{"formula": "rhombohedral TaMoS3Se", "sg": "R3m", "case": "substitutional bromine impurity at the selenium site, substituted fraction x = 1/4", "xc": "r2SCAN+D3(BJ)", "near-Fermi-level density of states (DOS, window half-width ≈ 0.4 eV) [states/eV per atom]": 0.397}
{"formula": "rhombohedral trimanganese silicide (Mn3Si)", "sg": "R-3m", "xc": "HSE06", "remark": "doubtful", "average volume per atom [Å³/atom]": 16.0, "measured": "Mn3Si (Fm-3m): volume 11.67 Å³/atom (diffraction)"}
{"formula": "tetragonal ZrMnGe2(101) surface", "sg": "P4/nmm", "case": "d_slab = 10.4 Å", "xc": "HISS", "remark": "doubtful: it includes the strain energy of another functional's geometry", "γ_surf [J/m²]": 1.40}
{"formula": "VFe4AlSi2", "sg": "R-3m", "xc": "r²SCAN", "harmonic average of the effective mass of holes over crystal directions [m₀]": 0.552}
{"formula": "monoclinic NaSr2RuO6", "sg": "P21/c", "case": "neutral oxygen vacancy (site 2 of 3), 40-site supercell, all Δμ = 0 relative to the elemental phases", "xc": "HSE06", "remark": "doubtful: it includes the strain energy of another functional's geometry", "formation enthalpy [eV]": -1.17}
{"formula": "FeIrPt6", "sg": "I4/mmm", "case": "(100) surface, 7.7 Å film", "xc": "PET-OMat-S (machine-learned potential)", "γ_surf [J/m²]": 2.11}
{"formula": "cubic PdZn7", "sg": "Fm-3m", "case": "substitutional aluminum impurity at the zinc site (next to 12 Zn), substituted fraction x = 1/28", "xc": "PBEsol", "remark": "doubtful", "ΔE_sub [eV]": 0.22}
{"formula": "Nb3Au", "sg": "Pm-3n", "case": "Y substituting for Nb, 1 in 24", "xc": "SOGGA11", "near-Fermi-level density of states (DOS, window half-width ≈ 0.4 eV) [states/eV per atom]": 1.102}
{"formula": "tetragonal TaV2Mn3", "sg": "P4/mmm", "xc": "SG4", "near-Fermi-level density of states (DOS, window half-width ≈ 0.4 eV) [states/eV per atom]": 0.504}
{"formula": "orthorhombic Lu3Ru2Ge3(110) surface", "sg": "Cmcm", "case": "d_slab = 7.8 Å", "xc": "r2SCAN+SOC", "remark": "doubtful: it includes the strain energy of another functional's geometry", "γ_surf [J/m²]": 1.86}
{"formula": "tetragonal MnAu5In", "sg": "P4/mmm", "case": "neutral indium vacancy, 28-atom supercell", "xc": "PBEsol", "remark": "doubtful", "degree of spin polarisation around EF [%]": -24.78}
{"formula": "tetragonal RuIrCo", "sg": "I4mm", "case": "substitutional indium impurity at the ruthenium site, substituted fraction x = 1/9", "xc": "r2SCAN+rVV10", "remark": "doubtful", "net spin magnetic moment per cell [μB]": 18.91}
{"formula": "monoclinic zinc tungstate (ZnWO4)", "sg": "P21/c", "case": "(010) face, d_slab = 7.0 Å", "xc": "PBEsol", "VBM depth below vacuum [eV]": 7.33}
{"formula": "rhombohedral Pd3Te8", "sg": "R-3", "case": "substitutional tin impurity at the palladium site, substituted fraction x = 1/9", "xc": "r²SCAN", "near-Fermi-level density of states (DOS, window half-width ≈ 0.4 eV) [states/eV per atom]": 0.532}
{"formula": "rhombohedral HfTeH2", "sg": "R3m", "case": "neutral hydrogen vacancy (site 2 of 2), 64-site supercell, all Δμ = 0 relative to the elemental phases", "xc": "LDA", "remark": "doubtful: it includes the strain energy of another functional's geometry", "formation enthalpy [eV]": 0.48}
{"formula": "monoclinic ordered In0.125Ga0.875P0.75Sb0.25", "sg": "Pm", "case": "neutral indium antisite on the antimony site (next to 3 Ga and 1 In), 32-atom supercell", "xc": "r²SCAN", "average outward displacement of the defect's nearest neighbors [Å]": 0.011, "max. displacement of host atoms [Å]": 0.105}
{"formula": "orthorhombic Ca2MgSbBi(010) surface", "sg": "Cmc21", "case": "d_slab = 8.7 Å", "xc": "HSE06", "average nearest-neighbor distance [Å]": 2.990, "height difference between the highest and lowest nuclei in the film [Å]": 6.428, "shortest interatomic contact [Å]": 2.830}
{"formula": "monoclinic K2SrCd2O4", "sg": "C2/m", "case": "substitutional barium impurity at the potassium site, substituted fraction x = 1/6", "xc": "PET-OMat-S+D3(BJ) (machine-learned potential)", "ΔE_sub [eV]": -1.84}
{"formula": "tetragonal Mn2CoAl", "sg": "P4mm", "xc": "PBEsol", "remark": "doubtful", "frequency of the lowest Γ-point optical mode (negative values denote imaginary frequencies) [1/cm]": 213.0}
{"formula": "rhombohedral FrCrSe2", "sg": "R3m", "xc": "PBEsol", "largest local magnetic moment (spin contribution) [μB]": 3.015}
{"formula": "tetragonal BaCu2Sb2", "sg": "P4/nmm", "xc": "r²SCAN", "ΔHf [eV/atom]": -0.55}
{"formula": "trigonal Y3As2Bi(10-10) surface", "sg": "P-3m1", "case": "d_slab = 7.2 Å", "xc": "r2SCAN+SOC", "remark": "doubtful: it includes the strain energy of another functional's geometry", "γ_surf [J/m²]": 1.61}
{"formula": "monoclinic ordered W0.5Mo0.5Si0.5Ge1.5", "sg": "Cm", "xc": "HSE06", "near-Fermi-level density of states (DOS, window half-width ≈ 0.2 eV) [states/eV per atom]": 0.075}
{"formula": "rhombohedral MgY3O", "sg": "R-3m", "case": "substitutional calcium impurity at the magnesium site, substituted fraction x = 1/7", "xc": "LDA", "remark": "doubtful: it includes the strain energy of another functional's geometry", "ΔE_sub [eV]": 1.72}
{"formula": "tetragonal V2WNi", "sg": "P4/mmm", "xc": "PBEsol", "average volume per atom [Å³/atom]": 13.0}
{"formula": "tetragonal BaCuAs(100) surface", "sg": "I41md", "case": "d_slab = 6.6 Å", "xc": "PBEsol", "computed band-gap energy [eV]": 0.00}
{"formula": "rhombohedral Na2ScAgF6", "sg": "R3", "case": "neutral sodium vacancy (site 2 of 2), 30-atom supercell", "xc": "PBEsol", "net spin magnetic moment per cell [μB]": 1, "largest local magnetic moment (spin contribution) [μB]": 0.441}
{"formula": "tetragonal PdNiZn5", "sg": "P4/mmm", "case": "neutral nickel antisite on the zinc site (14-fold site), 28-site supercell, all Δμ = 0 relative to the elemental phases", "xc": "r2SCAN+rVV10", "formation enthalpy [eV]": -0.27}
{"formula": "cubic RuPtP(110) surface", "sg": "F-43m", "case": "d_slab = 11.8 Å", "xc": "LDA", "remark": "doubtful: it includes the strain energy of another functional's geometry", "γ_surf [J/m²]": 2.16}
{"formula": "monoclinic TaMoSe4", "sg": "Pm", "case": "sheet, 1L", "xc": "r2SCAN+D3(BJ)-ATM+SOC", "remark": "doubtful: it includes the strain energy of another functional's geometry", "ΔHf [eV/atom]": -0.76}
{"formula": "Ti3NSe", "sg": "Cmcm", "xc": "PBEsol", "near-Fermi-level density of states (DOS, window half-width ≈ 0.2 eV) [states/eV per atom]": 0.689, "Hill-averaged shear modulus GH [GPa]": 85.51, "Young's modulus (Voigt–Reuss–Hill average) [GPa]": 219.7, "νH": 0.285, "longitudinal sound speed in the polycrystalline material [km s⁻¹]": 6.871, "transverse wave speed cT in a polycrystalline solid [km s⁻¹]": 3.770}
{"formula": "triclinic Zn6SiGe2O12", "sg": "P1", "xc": "r²SCAN", "conduction-band effective mass [m₀]": 0.33}